Computed values

Task: estimate the r2SCAN result for ScZrAg$_{4}$Ga$_{2}$ (space group P$\bar{6}$m2).
Answer: ΔH$_{f}$ -0.20 eV per atom

Task: estimate the PBEsol+DMFT result for Y$_{2}$Co$_{2}$In (space group Immm).
Answer: largest persistent d-electron local moment in the paramagnet 0.321 Bohr magnetons, maximum short-time (τ = 0) d-shell moment 1.486 Bohr magnetons and QP mass enhancement 1.433

Q: What does r2SCAN+rVV10 give for Nb$_{4}$Se$_{3}$S$_{5}$ (space group Cm)?
A: The ΔH$_{f}$ is -1.15 eV per atom.

Q: What does r2SCAN give for SrCd$_{4}$ (space group I4/mmm) (cell parameters taken from SrIn$_{4}$)?
A: The ⟨d$_{NN}$⟩ is 3.061 Å and the average Cd-site bond length (first coordination sphere) is 2.924 Å.

Q: What does HSEsol give for Re$_{2}$CoSn$_{3}$ (space group Cmmm)?
A: The density of states within about 0.2 eV of the Fermi energy is 0.380 states/eV per atom.

Q: What does PBEsol give for LiSrSb (space group P4/nmm)?
A: The volume is 27.0 Å³ per atom.
In the lab, LiSrSb (Pnma) shows a volume of 27.29 Å³/atom (diffraction).

Q: What does r2SCAN+D3(BJ) give for TiSn$_{3}$Se$_{8}$ (space group P2/m)?
A: The density of states within about 0.4 eV of the Fermi energy is 0.249 states/eV per atom.

Q: What does PBEsol+U give for HgZn$_{3}$Se$_{4}$ (space group P3m1) (cell parameters taken from HgZn$_{3}$S$_{4}$)?
A: The theoretical minimum direct energy gap is 0.805 eV.

Q: What does r2SCAN+SOC give for ε-dititanium nitride?
A: The density of states within about 0.4 eV of the Fermi energy is 0.468 states/eV per atom.

Q: What does optB88-vdW give for Hf$_{3}$NbN$_{4}$ (space group I4/mmm) (remark: doubtful: it includes the strain energy of another functional's geometry)?
A: The ΔH$_{f}$ is -1.88 eV per atom.

Q: What does PET-OMat-S (machine-learned potential) give for HfCuAg$_{3}$Zn (space group R3m)?
A: The volume is 17.4 Å³ per atom.

Q: What does r2SCAN+D3(BJ)-ATM give for K$_{2}$RbBiF$_{6}$ (space group R3) ((11$\bar{2}$0) plane strained biaxially by +3%, remaining dimensions unchanged)?
A: The theoretical band gap is 5.33 eV.

Task: estimate the r2SCAN result for Ni$_{5}$As (space group Cmmm).
Answer: magnetization M 0.34 μ_B/atom

Q: What does HSE06 give for In3Al2As5 (space group R3m) (at 1 GPa) (remark: without LO-TO splitting)?
A: The highest-frequency Γ mode without LO–TO splitting is 375 1/cm.

Q: What does OFR2 give for MoSi2-type Zr2Pd (space group I4/mmm) (+4.5% shear strain between [110] and [001])?
A: The density of states within about 0.2 eV of the Fermi energy is 0.667 states/eV per atom, the average Fermi velocity is 4.321 10⁵ m/s, the elastic strain energy is 8.063 meV atom⁻¹ and the shear stress is 2.954 GPa.

Q: What does r2SCAN+SOC give for LaAl$_{3}$ (lanthanum trialuminide) (space group Pmmn)?
A: The density of states within about 0.2 eV of the Fermi energy is 0.324 states/eV per atom.